First-principles data

GGA-PBEsol gives Ni5Pt4Fe3Mn [Cm, no. 8] a volume of 12 A^3/atom.
MGGAC gives the point defect Cu_Al[0] (next to 5 Al, 5 Co and 4 Cu) in Al3Cu2Co2 [I4mm, no. 107] (periodic cell with 35 atoms) a DOS within ~0.4 eV of E_F of 0.431 states/eV per atom, a spin polarisation of the electronic states near the Fermi level of -29.31 %, a M_tot per cell of 9.419 μB and a largest atomic spin magnetic moment of 1.267 μB.
HSE predicts that a neutral I-on-Na antisite in NaICl2 [R-3m] (28-atom cell) has a computed largest gap near E_F of 1.572 eV, a computed energy gap between occupied and unoccupied states of 0.749 eV, a M_tot per cell of 2 μB and a largest atomic spin magnetic moment of 1.021 μB.
HSE predicts that the (100) MoTa3 surface [I4/mmm, no. 139] (film 4.6 angstroms in thickness) has a computed bandgap energy of 0.0 eV.
GGA-PBEsol gives the (100) MoTaSi surface [Pnma, no. 62] (film 10.2 angstroms in thickness) a WF of 3.7 eV.
GGA-PBEsol gives the point defect As_Sn in ilmenite-type zinc tin trioxide [R-3, no. 148] (1 out of 8) a computed largest gap near E_F of 1.246 eV and a computed energy gap between occupied and unoccupied states of 0.000 eV. In experiments on undoped ZnSnO3 (R-3), the optical gap is 3.7 eV (at an unstated temperature, by optical absorption).
r²SCAN predicts that the (001) Cu2Ac2O5 surface [C2/m, no. 12] (film 9.8 angstroms in thickness) has a surface energy per unit area of 1.4 J m⁻².
r²SCAN+rVV10 gives Ga5Mn2 [P4/mbm, no. 127] a net magnetic moment μ of 0.7 μB/atom. Experimentally, it has a saturation moment per atom of 0.3871 μB (magnetisation measurement).
r²SCAN predicts that the point defect Au_Pd in InCuPdHf [F-43m, no. 216] (1 out of 8) has an energy of substitution of 0.6 eV.
LDA predicts that the point defect Zr_Sc in Fe2ScCP [Cmcm, no. 63] (1 out of 6) (remark: doubtful: it includes the strain energy of another functional's geometry) has an energy of substitution of 0.0 eV.
r²SCAN gives the point defect Vac_Al[0] in AlFe5Ti4 [P4/mmm, no. 123] (periodic cell with 40 atoms) a DOS within ~0.4 eV of E_F of 0.494 states/eV per atom, a spin polarisation of the electronic states near the Fermi level of -16.55 %, a M_tot per cell of 9.702 μB and a largest atomic spin magnetic moment of 1.871 μB.
mBEEF predicts that the point defect W_Si in dimagnesium silicate [Cmc21, no. 36] (1 out of 10) (remark: doubtful: the run may have ended in a false, metastable or unconverged electronic or spin state) has a M_tot per cell of 2 μB and a largest atomic spin magnetic moment of 1.492 μB.
GGA-PBEsol predicts that GaScY [Pnma, no. 62] has a θ_D from elastic constants of 285.9 K.
r²SCAN gives a neutral C vacancy (site 2 of 2) in Hf4Nb2Al3C3 [C2/c] (24-atom cell) a DOS within ~0.4 eV of E_F of 0.472 states/eV per atom.
MACE-MPA-0 (machine-learned potential) predicts that HgCdPdK2Cl8 [Cm, no. 8] (remark: doubtful: the cell and its end members may not have kept one structure) has a mixing energy relative to K2PdHg2Cl8 and K2PdCd2Cl8 in the C2/m structure of 6.059 meV per atom.
PET-OMat-S (machine-learned potential) predicts that Ag3YCa5 [Amm2, no. 38] has a S-wave velocity of the polycrystalline material of 1.752 km/s and a θ_D from elastic constants of 188.0 K.